{"compound": "Sm3Sc2Pt3", "space_group": "P6_3/mcm, hexagonal", "system": "(0001) slab", "method": "r2SCAN", "surface energy [J/m²]": 1.08}
{"compound": "LiCrTe2", "space_group": "P-3m1, trigonal", "system": "(0001) slab, same orientation, cut at a different position", "method": "r2SCAN", "remark": "may be polar", "surface energy [J/m²]": 0.66}
{"compound": "LuTe3", "space_group": "P-1", "method": "r2SCAN+D4", "calculated band gap [eV]": 0.00}
{"compound": "Co3NiPt4", "space_group": "P4mm, tetragonal", "method": "r2SCAN", "largest atomic moment [μB]": 2.17, "magnetisation [T]": 0.86, "size of the spin polarisation at Fermi level [%]": 52, "lead of parallel spins over the best other order [meV per magnetic atom]": 16}
{"compound": "Fe2GaV3O12", "space_group": "Cmcm", "system": "(100) surface", "method": "r2SCAN+U", "surface energy [J/m²]": 0.86}
{"compound": "ZnHf3V8O24", "space_group": "P-1, triclinic", "method": "HSE06", "volume [Å³ per atom]": 13.6}
{"compound": "LiSbO2", "space_group": "C2/c", "method": "r2SCAN", "formation energy [eV per atom]": -1.71}
{"compound": "Ag2SiF6", "space_group": "C2/m, monoclinic", "method": "r2SCAN", "net magnetic moment [μB per atom]": 0.00}
{"compound": "Ti9C4O2", "space_group": "P-3c1", "system": "(11-23) surface", "method": "r2SCAN", "surface energy [J/m²]": 2.20}
{"compound": "VGaAl2", "space_group": "I-4m2, tetragonal", "method": "r2SCAN+rVV10", "net magnetic moment [μB per atom]": 0.00}
{"compound": "RbGeP", "space_group": "R3m, rhombohedral", "method": "HSE06+D3", "formation energy [eV per atom]": -0.35}
{"compound": "GeSi3C4", "space_group": "P6_3mc, hexagonal", "method": "r2SCAN", "net magnetic moment [μB per atom]": 0.00}
{"compound": "Y5Bi2InS12", "space_group": "C2/c, monoclinic", "system": "(111) slab", "method": "r2SCAN", "surface energy [J/m²]": 0.46}
{"compound": "Cu13Ge2", "space_group": "P-1, triclinic", "method": "r2SCAN", "volume [Å³ per atom]": 12.0}
{"compound": "HgBeTe2", "space_group": "Pmc2_1, orthorhombic", "method": "r2SCAN+rVV10", "volume [Å³ per atom]": 27.9}
{"compound": "layered perovskite Ca3Ti2O7", "method": "HSE06", "calculated band gap [eV]": 4.09, "experiment": "band gap 3.94 eV (single crystal, 300 K, optical absorption)"}
{"compound": "TaSb2", "space_group": "C2/m, monoclinic", "method": "r2SCAN", "volume [Å³ per atom]": 22.7}
{"compound": "GeSi13C14", "space_group": "Pmm2", "method": "r2SCAN+rVV10", "volume [Å³ per atom]": 10.4}
{"compound": "La3GaOS5", "space_group": "Pnma", "method": "r2SCAN", "density [g/cm³]": 5.00, "energy above competing phases [meV/atom]": -10, "cohesive energy [eV/atom]": 5.58}
{"compound": "Ta2B", "space_group": "I4/mcm, tetragonal", "method": "r2SCAN", "formation energy [eV per atom]": -0.59}
{"compound": "La4Nd2O9", "space_group": "C2/m", "method": "r2SCAN", "density [g/cm³]": 6.78, "energy above competing phases [meV/atom]": 4}
{"compound": "B3AsO6", "space_group": "P2_12_12_1, orthorhombic", "method": "r2SCAN", "volume [Å³ per atom]": 13.2}
{"compound": "Nb3Ag", "space_group": "Pm-3n, cubic", "system": "(221) slab", "method": "r2SCAN", "surface energy [J/m²]": 2.18}
{"compound": "TbTc2", "space_group": "P6_3/mmc, hexagonal", "method": "r2SCAN", "remark": "4f levels left out", "calculated band gap [eV]": 0.00}
{"compound": "SrTh3Al8", "space_group": "P6/mmm", "method": "r2SCAN", "volume [Å³ per atom]": 24.2}
{"compound": "HgTiO3", "space_group": "C2/c, monoclinic", "method": "r2SCAN", "formation energy [eV per atom]": -2.10}
{"compound": "AgAlGeS4", "space_group": "I-4, tetragonal", "method": "HSE06", "volume [Å³ per atom]": 22.4}
{"compound": "LiCr4N5", "space_group": "P-1, triclinic", "system": "(-131) slab", "method": "r2SCAN", "work function [eV]": 4.28}
{"compound": "CsRbSiTe3", "space_group": "P21/c", "method": "r2SCAN+rVV10", "net magnetic moment [μB per atom]": 0.00}
{"compound": "Cs2Ir5O10", "space_group": "Amm2, orthorhombic", "method": "r2SCAN", "remark": "the magnetic order is undecided", "net magnetic moment [μB per atom]": 0.18}
{"compound": "LiCa2ZnAsTe2", "space_group": "R3m, rhombohedral", "system": "(0001) slab", "method": "r2SCAN", "surface energy [J/m²]": 0.38}
{"compound": "Th7ZrN8H8", "space_group": "F-43m, cubic", "system": "(110) slab", "method": "r2SCAN", "ionization potential [eV]": 3.76}